DFT results

Task: estimate the r2SCAN result for BaPbHf₂O₆ (Pmm2).
Answer: calculated band gap 4.06 eV

Task: estimate the PBE result for B2 AuZn (Pm-3m).
Answer: volume 16.2 Å³ per atom
When AuZn (Pm-3m) is measured, the volume is 16.23 Å³/atom (diffraction).

Q: What does PBEsol give for a sheet of WMoTe₄ (uniaxial strain ε_xx = +2%, x ∥ shortest lattice vector)?
A: The work function is 4.61 eV.

Task: estimate the r2SCAN result for Fe₃Sn (P6₃/mmc) (spins antiparallel between neighbouring (0001) planes) (remark: doubtful: it includes the strain energy of another functional's geometry).
Answer: energy relative to the ferromagnetic start 271.8 meV per Fe atom

Task: estimate the PET-OMat-S (machine-learned potential) result for Li6CTe (P-6m2) (remark: without LO-TO splitting).
Answer: top optical phonon 559 cm⁻¹

Q: What does PBEsol give for Mn₃Fe₃Sn₂ (P-6m2)?
A: The volume is 13.2 Å³ per atom.

Q: What does PBE give for AgCuBr₂ (P3m1) ((0001) in-plane biaxial strain of +1.5%)?
A: The hole mass (harmonic mean over directions) is 0.547 m_e, the energy relative to the unstrained cell is 1.409 meV/atom and the mean in-plane stress, positive in tension is 0.580 GPa.

Task: estimate the WC result for Ba₂ZrTiO₆ (Pmm2) (+3% biaxial strain in (001), no Poisson relaxation).
Answer: calculated smallest direct gap 2.547 eV